Formula	Symmetry	Case	Functional	Remark	Result	experiment
1T-HfSe₂	P-3m1	atomically thin sheet, 4-layer-thick film	WC	-	electron affinity 5.2 eV	-
Ga₂AlAs₃	Cm	neutral missing As atom (VAs) (next to 1 Al and 3 Ga), 30-atom supercell, elemental reference states	DFT-r2SCAN	-	ΔE_f 4.0 eV	-
TaWSi4	Cmmm	(010) surface, 15.9 Å film	DFT-PBEsol	-	density of states N(E) averaged over approximately E_F ± 0.2 eV 0.351 states/eV per atom	-
MgCdZnO₃	P2₁/m	neutral F at an interstitial site (Fᵢ), cell size N_atoms = 24	DFT-r2SCAN	doubtful: the cell, or its vacuum, may be too small for this result	calculated largest spacing between adjacent energy levels near the Fermi level 1.121 eV; calculated occupied-unoccupied gap 1.121 eV	-
WP₂	C2/m	(100)-oriented surface, film thickness 7.4 Å	PW91	-	E_vac − E_F 4.6 eV	-
TiO2(B)	C2/m	(001) surface, 19.0 Å film	LAK	-	electron affinity 4.3 eV	TiO2 (rutile, P42/mnm): electron affinity 3.9 eV (approximate)
SiGe	Ama2	-	DFT-PBEsol	-	formation energy 0.0 eV per atom	-
Zr₁₀Al₆O	P-31m	neutral missing Zr atom (VZr) (site 3 of 3), 34-atom supercell, elemental reference states	PET-MAD-S 1.6 (machine-learned potential)	-	ΔE_f 2.3 eV	-
InGaPAs	Pmm2	-	DFT (LDA)	-	atomic volume 23 A^3/atom	-
Hf2ZrC3	P-3m1	-	DFT-PBEsol	-	density of states N(E) averaged over approximately E_F ± 0.2 eV 0.145 states/eV per atom	-
zinc blende GaAs	F-43m	(110)-oriented surface, film thickness 8.0 Å	DFT-r2SCAN	-	ionization potential 5.2 eV	ionisation energy 5.56 eV ((110) face)
ZrGe2Si3N8	Pm	-	DFT-PBE	doubtful: the cell and its end members may not have kept one structure	ΔH_mix relative to Ge₃Si₃N₈ (Pm) and Zr₃Si₃N₈ (Pm) 39.00 meV/atom	-
YInN₂	R-3m	neutral missing Y atom (VY), cell size N_atoms = 28	DFT-r2SCAN	-	net magnetic moment of the simulation cell (spin only) 3 μ_B; largest single-site spin moment (m_max) 0.263 μ_B	-
SrHgPBr	Pmm2	-	DFT-PBE	-	unit-cell edge length a 4.538 Å; b lattice parameter 6.099 Å; lattice parameter c 4.615 Å	-
Zr₃Al	-	(111) thin film, ~8 Å thick	DFT-PBE	-	calculated energy band gap 0.0 eV	-
InAl₃N₄	P3m1	-	r2SCAN+D4	doubtful: it includes the strain energy of another functional's geometry	formation energy -1.3 eV per atom	-